When AsGa$_4$P$_3$ (P$\bar{4}$3m) is calculated with SCAN (remark: doubtful: the cell isn't fully relaxed), the volume is 20.8 Å³/atom.
When GeI$_2$LaY (R3m) is calculated with PBE+D3(BJ), the volume is 34.0 Å³/atom.
We ran GGA-PBEsol on Ag3Cl2F (I4/mmm) and found that its volume is 18.4 Å³/atom.
When GaS$_3$Sb$_3$SeTe$_2$ (Cm) is calculated with r2SCAN+D3(BJ), the volume is 26.8 Å³/atom.
We ran GGA-PBEsol on TaC (P63mc) and found that its volume is 13.7 Å³/atom. Experimentally, TaC (Fm-3m) has a volume of 11.04 Å³/atom (diffraction).
We ran MACE-MPA-0 (machine-learned potential) on In5GaAs2N4 (Cm) and found that its volume is 18.8 Å³/atom.
When AsB$_5$GaN$_5$ (P1) is calculated with r2SCAN+D3(BJ)-ATM, the volume is 12.4 Å³/atom.
When CoNiPd$_2$ (P$\bar{6}$m2) is calculated with PET-OMat-S (machine-learned potential), the volume is 13.3 Å³/atom.
We ran r²SCAN on orthorhombic tridymite (silicon dioxide) (C222$_1$) and found that its volume is 14.9 Å³/atom. As measured, it has a volume of 15.08 Å³/atom (diffraction).
When phenacite-type germanium(IV) nitride is calculated with GGA-PBEsol, the volume is 12.4 Å³/atom.
When Ag2CoSn (P4/nmm) is calculated with PET-OMat-S (machine-learned potential), the volume is 17.0 Å³/atom.
When C54 TiSi2 (Fddd) is calculated with GGA-PBE, the volume is 14.2 Å³/atom. Experimentally, TiSi2 (Fddd) has a volume of 14.14 Å³/atom (diffraction).
When Al$_2$As$_2$Ga$_3$P$_3$ (Cm) is calculated with PET-OMAD-S (machine-learned potential), the volume is 21.2 Å³/atom.
We ran PBE+D3(BJ) on As$_3$GaIn$_4$P$_2$ (Imm2) and found that its volume is 26.4 Å³/atom.
When bismuth triselenide (Pnma) is calculated with GGA-PBE, the volume is 30.7 Å³/atom. Experiment gives Bi2Se3 (Pnma) a volume of 28.11 Å³/atom (diffraction).
When beta-LiPb is calculated with GGA-PBE, the volume is 22.6 Å³/atom. Experiment gives it a volume of 21.84 Å³/atom (diffraction).
When titanium mononitride (P6$_3$/mmc) is calculated with PET-OMAD-S (machine-learned potential), the volume is 9.2 Å³/atom. Measurements on TiN (Fm-3m) find a volume of 9.49 Å³/atom (diffraction).
When GaInO$_3$ (R$\bar{3}$) is calculated with PBE+D3(BJ), the volume is 11.6 Å³/atom. When GaInO3 (P63/mmc) is measured, the volume is 11.42 Å³/atom (diffraction).
When AlIn$_2$P$_3$ (Cc) is calculated with GGA-PBEsol, the volume is 23.6 Å³/atom.
We ran PBE+D3(BJ) on BrMoP (P6$_3$mc) and found that its volume is 18.3 Å³/atom.
We ran MACE-MPA-0 (machine-learned potential) on lead zirconate titanate 50/50 (Pmm2) (remark: doubtful: it relaxed to a cell whose proportions differ from the given one's by over 8%) and found that its volume is 14.7 Å³/atom.
We ran r²SCAN on zinc blende gallium(III) antimonide and found that its volume is 28.7 Å³/atom.
We ran DFT-LDA on elemental silicon-I and found that its volume is 19.6 Å³/atom. As measured, it has a volume of 20.02 Å³/atom (298 K, diffraction).
We ran GGA-PBE on Sc3Ga2N5 (Immm) and found that its volume is 10.8 Å³/atom.